Simulation summary

When Mg4Pd3Zn (R-3m) is calculated with DFT-PBEsol, the average volume per atom is 15.9 Å3/atom.
When orthorhombic MoPt2 (Immm, orthorhombic) (under an applied pressure of 8 GPa) is calculated with HSE12s, the DOS near EF (about ±0.2 eV) is 0.481 states/eV per atom and the average electron speed at the Fermi level is 6.568 10⁵ m/s.
When monoclinic BrCl2IMn2 (Cm, monoclinic) (parallel spin configuration) is calculated with optB86b-vdW+U, the max. atomic spin moment ms is 4.624 μ_B.
When trigonal Br6MgMn (P312, trigonal) is calculated with DFT-PBEsol, the max. atomic spin moment ms is 2.868 μ_B, the MCA energy (positive for easy-axis anisotropy) is -0.171 meV atom⁻¹, the magnetocrystalline anisotropy energy per unit volume (positive values favor an easy axis) is -1.106 MJ/m³ and the orbital magnetic moment of the most magnetic element is 0.048 μ_B.
When trigonal Co2Pt (P-3m1, trigonal) (biaxial ε∥ = -1%, (0001) plane) is calculated with DFT-PBEsol, the lattice parameter a is 2.588 Å, the unit cell dimension c is 6.266 Å, the ρ_calc is 14.29 g cm⁻³, the mean distance to the closest neighbouring atom is 2.460 Å, the shortest Co–neighbor distance in the first coordination shell is 2.395 Å and the longest Co–X distance (X = first-shell neighbor) is 2.657 Å.
When monoclinic MoSe4Sn (C2/m, monoclinic) is calculated with DFT (LDA) (remark: doubtful: it includes the strain energy of another functional's geometry), the formation energy from the elements is -0.33 eV/atom.
When tetragonal Fe2Lu2O3Se2 (I4/mmm, tetragonal) is calculated with hybrid DFT (HSE06) (remark: doubtful), the theoretical energy band gap is 0.76 eV.
We ran DFT-PBEsol on tetragonal CuHfPd2 (I4/mmm, tetragonal) and found that its theoretical energy band gap is 0.00 eV.
When tetragonal Mn7Pd9 (I4/mmm, tetragonal) is calculated with DFT-PBEsol (remark: not the ground state), the net magnetic moment μ is 1.93 Bohr magnetons per atom.
We ran PET-MAD-S 1.6 (machine-learned potential) on cubic BN (F-43m, cubic) and found that its formation energy from the elements is -1.36 eV/atom. Experimentally, it has a formation enthalpy of -266.8 kJ/mol (cubic (c-BN), 298 K, fluorine combustion calorimetry).
When cubic GaNbO6Pb2 (Fm-3m, cubic) is calculated with MS0, the average electron effective mass is 0.27 m_0.
We ran MACE-MPA-0 (machine-learned potential) on Nb6PdGa (P3) and found that its transverse elastic wave velocity in the polycrystal is 2.733 km/s and its elastic Debye temperature θD is 350.3 K.
When YTi2N3 (I4/mmm) is calculated with TM (remark: doubtful: the average over energy may be far from the value at the Fermi level itself, and can even change the other way), the DOS near EF (about ±0.2 eV) is 0.404 states/eV per atom.
We ran SCAN+rVV10 on hexagonal PtSc6Se2 (P-62m, hexagonal) (at the lattice parameters of Sc6PtTe2) and found that its DOS near EF (about ±0.2 eV) is 1.196 states/eV per atom.
We ran DFT (r2SCAN) on orthorhombic AsIn8P7 (Fmm2, orthorhombic) and found that its theoretical lowest direct band-gap energy E_dir is 0.907 eV.
When ZrTe (I41md) is calculated with DFT (LDA), the average volume per atom is 23.2 Å3/atom. In experiments on ZrTe (P-6m2), the volume is 23.63 Å³/atom (diffraction).